Simulation summary

Within optB88-vdW, Ru2LaAs2 in I4/mmm is found to have a volume of 19.6 Å³/atom. Within GFN1-xTB (tight binding), CuPt-ordered In0.5Al0.5P (under 2 GPa) is found to have a volume of 23.1 Å³/atom. Within LDA, InBN2 in P3m1 is found to have a hole mass (harmonic mean over directions) of 0.435 m_e. A 2D form of InS (+2.4% in-plane biaxial strain) was studied in PBEsol, where its energy relative to the unstrained cell equals 7.619 meV/atom and its mean in-plane stress, positive in tension equals 1.795 N/m. Within PBE+D3(BJ), 6H-CdI2 in P-3m1 (under biaxial strain of +3% in the (0001) plane, other dimensions fixed) is found to have an energy relative to the unstrained cell of 10.61 meV/atom and a mean in-plane stress, positive in tension of 1.500 GPa. Within MS2, a 2D form of GaKSSe (remark: doubtful) is found to have a work function of 5.92 eV. W2S3Se in P3m1 was studied in vdW-DF-cx, where its density of states within about 0.2 eV of the Fermi level equals 0.320 states/eV per atom. Within HSE06@PBE, LiAgS in Cmcm (under biaxial strain of +2% in the (010) plane, other dimensions fixed) is found to have a computed band gap of 2.48 eV. Within vdW-DF-cx, SnCl4 in P2/c is found to have a computed band gap of 1.97 eV. Within AM05, Al2TaTi in Pmmm (under 3 GPa) is found to have a density of states within about 0.2 eV of the Fermi level of 0.641 states/eV per atom. Within PET-OMAD-S (machine-learned potential), ordered Sc0.6Al0.4N in C2/m is found to have a shear modulus (Hill average) of 157.2 GPa and a Young's modulus (Hill average) of 378.6 GPa. Fe in Fm-3m was studied in AM05 (remark: doubtful), where its volume equals 9.8 Å³/atom. Experiment gives Fe (Im-3m) a volume of 11.64 Å³/atom (10 K, diffraction).